Computed values

Within r2SCAN+rVV10, zinc-blende HgSe [F-43m] is found to have a shear elastic modulus of 13 GPa and an elastic modulus of 35 GPa. Experiment gives it a shear modulus of 14.8 GPa (isotropic average of measured elastic constants).
Within r²SCAN, spinel ZnFe₂O₄ [Fd-3m] is found to have a shear elastic modulus of 71 GPa and an elastic modulus of 188 GPa. In the lab, ZnFe2O4 (Fd-3m) shows a shear modulus of 62.5 GPa (single crystal, Hill average of ultrasonic elastic constants of Watanabe et al.).
Ba₃Sc₂O₅Te [P4/mmm] was studied in r²SCAN, where its bulk modulus B equals 81 GPa.
The (01-11) surface of Mn2Ga3 [P-3m1] was studied in r²SCAN, where its E_vac − EF equals 4.1 eV.